DFT results

AgTaO3 in R-3c by LDA → volume 11.6 Å³ per atom; vs expt.: AgTaO3 (R3c): volume 12.10 Å³/atom (diffraction)
K4NiV2O6 in C2/m by PBE+U → magnetic moment 0.00 μB per atom
TiSiO4 (titanium orthosilicate) in C2/m, uniaxial strain ε = -1.5% along [010] by PBEsol → volume 9.9 Å³ per atom
TaSnS2Se2 in P3m1, ε_biax = -2.4% in the (0001) plane by PBE+D3(BJ) (remark: doubtful) → energy relative to the unstrained cell 13.38 meV/atom
β-trisilicon tetranitride in P6_3/m, ε_biax = -2.4% in the (10-10) plane by PBEsol → static dielectric constant 8.3; vs expt.: unstrained Si3N4 (β, P63/m): static permittivity 7.9 (ceramic, 298 K)
InAlPSb in Pmm2, -1% biaxial strain in the (001) plane by PET-OMat-S (machine-learned potential) (remark: without LO-TO splitting) → highest zone-center phonon 361 cm⁻¹
Ga5ScN6 in R3 by LDA → calculated band gap 2.29 eV
HT-clinoenstatite magnesium metasilicate by MACE-MPA-0 (machine-learned potential) → volume 10.5 Å³ per atom; vs expt.: MgSiO3 (Pbca): volume 10.41 Å³/atom (diffraction)
Ba2ScTaO6 in Pmm2, uniaxial strain ε = -3% along [100] by B3LYP → calculated smallest direct gap 3.519 eV; vs expt.: unstrained Ba2ScTaO6 (Fm-3m): band gap 4.66 eV (powder, diffuse reflectance)
Cd3ZnS3Se in R3m, ε_biax = +1.6% in the (10-10) plane by PET-OMat-S+D3(BJ) (machine-learned potential) → energy relative to the unstrained cell 3.386 meV/atom, mean in-plane stress, positive in tension 1.360 GPa
BiInSe3, freestanding sheet by PBEsol → ionization energy 5.62 eV
Li4RuCo3O8 in R-3m by CHGNet 0.3.0 (machine-learned potential) → shear modulus (Hill average) 40.91 GPa, Young's modulus (Hill average) 108.4 GPa, elastic constant C11 189.6 GPa, elastic constant C12 87.49 GPa, elastic constant C13 63.19 GPa, elastic constant C33 140.6 GPa
In2CO3 in P6_3/mcm by rSCAN → calculated band gap 0.00 eV
Tl2ClBr in P4/mmm by SevenNet-0 (machine-learned potential) → volume 36.7 Å³ per atom
HfZr2TiO8 in P2, +2.25% shear, axes [010] and [001] by r2SCAN → electron effective mass 0.94 electron masses
Ag2PbGeS4 in I-4 by PBEsol → calculated band gap 0.96 eV; vs expt.: Ag2PbGeS4 (orthorhombic, Ama2): band gap 1.68 eV
Ge2SiN4 in P21/m by PET-MAD-S 1.6 (machine-learned potential) → volume 11.6 Å³ per atom
AuCu3-type ScIn3 in Pm-3m by PET-OMAD-S (machine-learned potential) → formation energy -0.37 eV per atom
CdZnO2 in P3m1 by MACE-MPA-0 (machine-learned potential) (remark: without LO-TO splitting) → highest zone-center phonon 512 cm⁻¹
CdZn3S4 in Pm by MACE-MPA-0 (machine-learned potential) → formation energy -0.76 eV per atom
β-disodium disulfide, ε_biax = -1.5% in the (11-20) plane by PBEsol (remark: doubtful) → mean electronic relative permittivity 4.393, long-wavelength refractive index (mean over directions) 2.096
NaAg2Br2I in P3m1 by PBEsol (remark: doubtful) → mean electronic relative permittivity 5.199
Pb3Ti2SnO9 in P4mm by PBE (remark: doubtful: it includes the strain energy of another functional's geometry) → formation energy -1.96 eV per atom
Ta3AlC2 in P6_3/mmc, uniaxial strain ε = +1.5% along [0001] by LDA → density of states within about 0.4 eV of the Fermi level 0.186 states/eV per atom, energy relative to the unstrained cell 2.963 meV/atom, uniaxial stress, positive in tension 4.976 GPa